AlB2-type B2Mo
functional: PET-OMAD-S (machine-learned potential)
cell volume per atom: 8.6 Å3/atom
lab value: volume = 8.36 Å³/atom (diffraction)

C54 Si2Ti (space group Fddd), -1.5% uniaxial strain along [010]
functional: DFT (LDA)
cell volume per atom: 13.4 Å3/atom
lab value: unstrained Si2Ti (Fddd): volume = 14.14 Å³/atom (diffraction)

AlGa2N3 (space group P3m1), +3% biaxial strain in the (0001) plane
functional: DFT-PBE
cell volume per atom: 11.9 Å3/atom

φ-AgIn2 (space group I4/mcm), at 4 GPa
functional: revPBE
cell volume per atom: 22.4 Å3/atom
lab value: AgIn2 (I4/mcm) at ambient pressure: volume = 22.17 Å³/atom (diffraction)

HfN3Ti2 (space group I4/mmm)
functional: PET-OMAD-S (machine-learned potential)
cell volume per atom: 10.1 Å3/atom

RuTl2 (space group Fddd)
functional: DFT-PBEsol
cell volume per atom: 20.3 Å3/atom

CNNaO (space group R3m)
functional: DFT-PBEsol
cell volume per atom: 14.3 Å3/atom
lab value: volume = 13.93 Å³/atom (diffraction)

SeZn, +0.75% biaxial strain in the (001) plane
functional: Stillinger-Weber (force field)
cell volume per atom: 22.9 Å3/atom
lab value: unstrained SeZn (F-43m): volume = 22.55 Å³/atom (diffraction)

Cu3Ni3Sn2 (space group P-6m2)
functional: DFT-PBEsol
cell volume per atom: 13.0 Å3/atom

ordered Sc0.5Al0.5N (space group P-4m2), -1.6% biaxial strain in the (001) plane
functional: r²SCAN+rVV10
cell volume per atom: 12.2 Å3/atom

In3N2P (space group P3m1)
functional: DFT-r2SCAN
cell volume per atom: 18.6 Å3/atom

MgZnSe2 (space group R-3m)
functional: DFT-PBE
cell volume per atom: 20.2 Å3/atom